Task: estimate the r2SCAN result for wolframite-type nickel(II) molybdate (uniaxial strain ∥ [010]: -0.8%).
Answer: net spin moment 0.33 Bohr magnetons per atom

Q: What does MACE-MPA-0 (machine-learned potential) give for tetragonal CaTiO3 [I4/mcm] (+0.75% uniaxial strain along [110])?
A: The min. optical phonon freq. at Γ (imag. as negative) is -126.7 1/cm.

Task: estimate the vdW-DF-cx result for Cd4STe3 [P3m1].
Answer: E_f -0.34 eV per atom

Task: estimate the r2SCAN result for hexagonal WRu5 [P-62m, no. 189].
Answer: calculated E_g 0.00 eV

Task: estimate the PBEsol result for tetragonal sodium indate [I-42d, no. 122].
Answer: m_e* 0.30 m₀

Task: estimate the r2SCAN result for tetragonal WCoPt2 [I4/mmm, no. 139] (antiferromagnetic order between adjacent (101) planes) (remark: doubtful: it includes the strain energy of another functional's geometry).
Answer: E − E(FM start) -61.70 meV per Co atom

Task: estimate the BEEF-vdW result for tetragonal RbMnAs [P4/nmm, no. 129] (remark: doubtful: this method may have relaxed the cell to another structure than the given one).
Answer: volume per atom 33.1 Å3/atom
In the lab, it shows a volume of 26.02 Å³/atom (diffraction).

Q: What does MGGAC give for hexagonal vanadium digermanide [P6222, no. 180] ((0001)-plane biaxial strain: +1%) (remark: doubtful: the average over energy may be far from the value at the Fermi level itself, and can even change the other way)?
A: The density of states within about 0.2 eV of the Fermi energy is 0.544 states/eV per atom.

Task: estimate the r2SCAN result for trigonal CaInVF6 [P312, no. 149] (uniaxial strain ∥ [0001]: +1%).
Answer: net spin moment 0.22 Bohr magnetons per atom

Task: estimate the r2SCAN result for tetragonal Zr2AgNi3In2 [P-4m2, no. 115] (uniaxial strain ∥ [001]: +1.5%).
Answer: volume per atom 16.4 Å3/atom

Q: What does PET-OMat-S (machine-learned potential) give for orthorhombic Ti2Ni7 [Fmmm, no. 69] (remark: without LO-TO splitting)?
A: The highest phonon wavenumber at q = 0 (without LO–TO splitting) is 442 1/cm.

Task: estimate the HSE06+D3 result for monoclinic Sr2CaBr6 [C2/m, no. 12] (uniaxial strain ∥ [001]: +0.75%).
Answer: longest center-to-vertex distance in the Ca coordination polyhedron 2.942 angstrom and strain averaged over the two transverse directions -0.155 %